First-principles data

## CsFeMoO5 in Cmc21
r²SCAN results
V/N: 22.5 Å³ per atom

## zinc-blende InSb in F-43m
r²SCAN results
V/N: 35.2 Å³ per atom
experiment: volume = 33.98 Å³/atom (diffraction)

## ScFeNiZnO5 in P3m1
r2SCAN+U results
V/N: 11.1 Å³ per atom

## HfI2Br in C2/m
r²SCAN results
V/N: 36.7 Å³ per atom

## FeCo2CuO5 in Cmcm
r2SCAN+U results
V/N: 11.0 Å³ per atom

## Ni2Pd4Ag in I4/mmm
r²SCAN results
V/N: 14.1 Å³ per atom

## WOI2 in Pm
r2SCAN+rVV10 results
V/N: 32.5 Å³ per atom

## PrCs3N2 in Ibam
r²SCAN results
V/N: 29.9 Å³ per atom